| Crystal | Space group | Theory | Remark | Result | observed |
|---|---|---|---|---|---|
| FeBe3 | Pm-3m | OFR2 | the magnetic order is undecided | magnetization M 0.41 μ_B/atom | - |
| Cs2CoPd2Se4 | Fmmm | DFT-HSE06 | - | formation energy from the elements -0.89 eV/atom | - |
| Sb2SeS2 | Pnma | r2SCAN+rVV10 | - | computed band gap 0.53 eV | Sb2SeS2 (alloy, Pnma): band gap 1.42 eV (film, optical transmission) |
| InGeO3 | P-31m | DFT-HSE06 | - | computed band gap 2.74 eV | - |
| LiMn2F7 | C2/c, #15 | r2SCAN+U | - | bulk modulus B0 46 GPa | - |
| Cs2WS4 (cesium tetrathiotungstate) | Pnma, #62 | r2SCAN+rVV10 | - | formation energy from the elements -1.22 eV/atom | - |
| NdNiAl4 | Cmcm, #63 | r2SCAN+DMFT at 600 K with a fixed double counting, paramagnetic | 4f levels left out; 4f moments left out | paramagnetic DMFT band gap 0.0 eV; m*/m_DFT from DMFT 1.00; Sommerfeld constant per formula unit calculated within DMFT 4.0 mJ/(mol K²); largest DMFT instantaneous on-site magnetic moment (z component) 0.91 Bohr magnetons; largest long-lived local moment along one axis in paramagnetic DMFT 0.00 Bohr magnetons | - |
| SrRu2B2 | Fddd | DFT-r2SCAN | - | theoretical density 6.82 g/cm^3; energy above the convex hull of competing phases 54 meV per atom; cohesive energy Ec 5.69 eV/atom; density of states at the Fermi energy 0.45 per eV per atom | - |
| orthorhombic NiGe | Pnma | DFT-r2SCAN | - | theoretical density 8.20 g/cm^3; energy above the convex hull of competing phases -38 meV per atom; cohesive energy Ec 4.53 eV/atom; density of states at the Fermi energy 0.29 per eV per atom | - |
| W2Si | I4/mcm, #140 | DFT-r2SCAN | - | magnetization M 0.00 μ_B/atom | - |
| La4MgMo2O12 | P-1 | r2SCAN+U | - | average volume per atom 13.6 Å3/atom | - |
| SrRu3O9 | C2/m, #12 | DFT-r2SCAN | - | average volume per atom 12.6 Å3/atom | - |